First-principles data

At the rVV10 level, C2H6Cl2SO (P21) (at 6 GPa) (remark: without LO-TO splitting) shows a highest phonon wavenumber at q = 0 (without LO–TO splitting) of 3155 cm^-1.
At the PBEsol+DMFT level, Co$_2$Cu$_7$ (P-31m) shows a largest long-lived d-shell local moment in the paramagnetic state of 0.922 μB, a largest unscreened (instantaneous) d-shell local moment of 1.607 μB and a mass enhancement factor of 2.461.
At the PET-OMat-S (machine-learned potential) level, Li$_3$N (lithium nitride) (P6/mmm) ((0001) in-plane biaxial strain of +2.4%) shows an elastic strain energy of 5.968 meV atom⁻¹ and an average in-plane stress (tensile positive) of 3.437 GPa.
According to DFT (r2SCAN), NaNbO3 (Pm-3m) (at 2 GPa) has a cell volume per atom of 12.2 Å³ per atom. Measurements on NaNbO3 (Pm-3m) at ambient pressure find a volume of 12.24 Å³/atom (diffraction).